Compound; Space group; System; Theory; Remark; Result; lab value
C9H10N2; P21, #4; -; rVV10; -; formation energy -0.09 eV/atom; -
Co4 Ni3 Pt1; Pmm2, #25; -; BLYP; -; theoretical band gap 0.00 eV; -
scandium(III) telluride; Fddd, #70; +1.5% biaxial strain parallel to (100); MACE-MPA-0 (machine-learned potential); -; volume 31.4 Å³/atom; unstrained Sc2Te3 (Fddd): volume 29.41 Å³/atom (298 K, diffraction)
Sr3Cd2SnGe; Imm2; -; r2SCAN meta-GGA; -; theoretical band gap 0.00 eV; -
Mg1 Pd2 Zr1; I4mm, #107; -; GGA-PBEsol; -; formation energy -0.66 eV/atom; -
Ge1 Pb4 Se3 Te2; R-3m, #166; constrained to the Pb4SnSe3Te2 lattice; HSE06 hybrid DFT; -; mean electron effective mass 0.17 m_e; -
Co7 Cu1 Ni2; P3m1, #156; -; GGA-PBEsol; -; formation energy 0.02 eV/atom; -
Cu6 Ti1 Y2; P6/mmm, #191; -; MACE-MPA-0 (machine-learned potential); -; formation energy -0.13 eV/atom; -
ordered Cd0.25Zn0.75S0.5Se0.5; Cmm2, #35; -; PBEsol+D3; doubtful: it includes the strain energy of another functional's geometry; formation energy -0.71 eV/atom; -
cobalt phosphosulfide; P21/c, #14; -; GGA-PBEsol; -; "onset of strong absorption (10 per μm) 1.356 eV; reflectance at 589 nm 48.86 %; refractive index at 589 nm 5.012; extinction coefficient at 589 nm 1.749; refractive index at 193 nm 1.655; extinction coefficient at 193 nm 2.151"; -
IrAu5; Cmmm; -; SevenNet-0 (machine-learned potential); -; lowest optical phonon at the zone centre (negative if imaginary) 48.04 cm⁻¹; -
C4 Fe8 Ga1; I4/m, #87; -; GGA-PBEsol; -; net magnetic moment 0.75 μB/atom; -
delta-tungsten carbide; -; +1.5% biaxial strain parallel to (11-20); LDA (VWN); -; density of states within about 0.2 eV of the Fermi level 0.149 states/eV per atom; -
ordered Au2Cd0.5Hg0.5Br4; Amm2, #38; constrained to the Ag4CdHgBr8 lattice; ωB97X; -; "onset of strong absorption (10 per μm) 7.938 eV; reflectance at 589 nm 7.615 %; refractive index at 589 nm 1.762; extinction coefficient at 589 nm 0.000; refractive index at 193 nm 1.992; extinction coefficient at 193 nm 0.000"; -
Ge1 Re8; I4/mmm, #139; -; HSE06 hybrid DFT; -; density of states within about 0.2 eV of the Fermi level 0.463 states/eV per atom; -
Co5 Nb1 Ni1 Ta1; P4/mmm, #123; -; DFT-LDA; -; volume 11.3 Å³/atom; -